Computed values

- monoclinic TiVCo2Si2 (space group P2_1/m), (001)-plane biaxial strain: +2%: GGA-PBE theoretical bandgap energy 0.00 eV
- Fe2PtNi9 (space group P4/mmm), -1% uniaxial strain along [100]: PET-OMat-S (machine-learned potential) volume per atom 11.4 Å³ per atom
- orthorhombic ordered Ge0.5Si0.5O2 (space group Pmmm): GGA-PBE volume per atom 8.9 Å³ per atom
- moschelite (HgI) (space group I4/mmm): LDA (remark: doubtful: it relaxed to a cell whose proportions differ from the given one's by over 8%) volume per atom 30.6 Å³ per atom; vs measured: volume = 34.92 Å³/atom (150 K, diffraction)
- trigonal HfTi4MnNi6 (space group P-3m1): GGA-PBE cell parameter a 4.899 Å, c 7.899 Å
- Sr2ZrTiO6 (space group Pmm2), at 6 GPa: r²SCAN (remark: doubtful) hole effective mass (harmonic mean over directions) 1.311 m_0
- tetragonal Mg2SnSiN4 (space group I-4), (001)-plane biaxial strain: +3%: GGA-PBEsol perpendicular strain ε⊥ along the (001) normal -4.510 %
- trigonal ScAlTe3 (space group P3m1): r2SCAN+D3(BJ) heat of formation -0.74 eV atom⁻¹
- WMoS4, sheet, +1.5% uniaxial strain in its plane, at right angles to a shortest lattice vector: Stillinger-Weber (force field) (remark: without LO-TO splitting) maximum zone-center phonon frequency (no LO-TO splitting) 498 1/cm
- Rb (space group Im-3m): rev-vdW-DF2 elastic stiffness constant C44 2.18 GPa, isotropic Poisson ratio (VRH) 0.401; vs measured: C44 = 1.7 GPa (bcc, 298 K), Poisson's ratio = 0.3 (bcc, 298 K)
- CdSe (space group Fm-3m): LDA Fermi velocity averaged over the Fermi surface 4.665 10⁵ m/s, G_Hill 32.68 GPa, modulus of elasticity (Hill average) 86.24 GPa, relative energy vs. the wurtzite polymorph 80.10 meV atom⁻¹; vs measured: CdSe (P63mc): shear modulus = 15.3 GPa, Young's modulus = 41 GPa (polycrystal, 298 K)
- monoclinic ScGa5N6 (space group Cm): GFN1-xTB (tight binding) G_Hill 40.32 GPa, modulus of elasticity (Hill average) 107.0 GPa, isotropic Poisson ratio (VRH) 0.326, speed of sound (longitudinal, polycrystalline) 5.405 km s⁻¹, vt (polycrystal) 2.744 km s⁻¹, Debye temperature derived from elastic moduli 396.2 K